{"compound": "GaAlP2", "space_group": "R3m", "system": "at 1.5 GPa", "method": "WC", "volume [Å³/atom]": 20.2}
{"compound": "CaMnTe2O8", "space_group": "C2/m", "method": "GGA-PBEsol", "volume [Å³/atom]": 14.0}
{"compound": "MgSe2", "space_group": "R-3m", "method": "SCAN", "volume [Å³/atom]": 24.5}
{"compound": "MgHgTe2", "space_group": "#31", "method": "PET-MAD-S 1.6 (machine-learned potential)", "volume [Å³/atom]": 34.6}
{"compound": "Cd4SeTe3", "space_group": "#6", "system": "-1% biaxial strain parallel to (001)", "method": "GGA-PBEsol", "volume [Å³/atom]": 32.3}
{"compound": "V3Ni2", "space_group": "#139", "system": "+1% uniaxial deformation along [001]", "method": "r²SCAN", "volume [Å³/atom]": 12.0}
{"compound": "Ti4Mo3Rh", "space_group": "#47", "method": "r2SCAN+rVV10", "volume [Å³/atom]": 15.2}
{"compound": "SnHfF6", "space_group": "Fm-3m", "method": "PET-MAD-S 1.6 (machine-learned potential)", "volume [Å³/atom]": 21.6}
{"compound": "LiBeSb", "space_group": "P63mc", "method": "WC", "volume [Å³/atom]": 16.7, "experiment": "volume 16.78 Å³/atom (diffraction)"}
{"compound": "Sc2PtGa3", "space_group": "#156", "method": "HSE", "volume [Å³/atom]": 18.0}
{"compound": "RbAgGaF5", "space_group": "#47", "method": "DFT-LDA", "volume [Å³/atom]": 15.5}
{"compound": "TiZn2Ga", "space_group": "#123", "method": "HSE12s+SOC", "volume [Å³/atom]": 15.0}
{"compound": "Ba3Sn2O7", "space_group": "#65", "method": "MACE-MPA-0+D3(BJ) (machine-learned potential)", "volume [Å³/atom]": 15.8}
{"compound": "CsKNa2Te2", "space_group": "#99", "method": "GGA-PBEsol", "volume [Å³/atom]": 37.0}
{"compound": "Li2InBr3", "space_group": "#115", "system": "at 4 GPa", "method": "GGA-PBEsol", "volume [Å³/atom]": 23.0}
{"compound": "ZrTiGe2O8", "space_group": "I-4", "method": "OFR2", "volume [Å³/atom]": 9.9}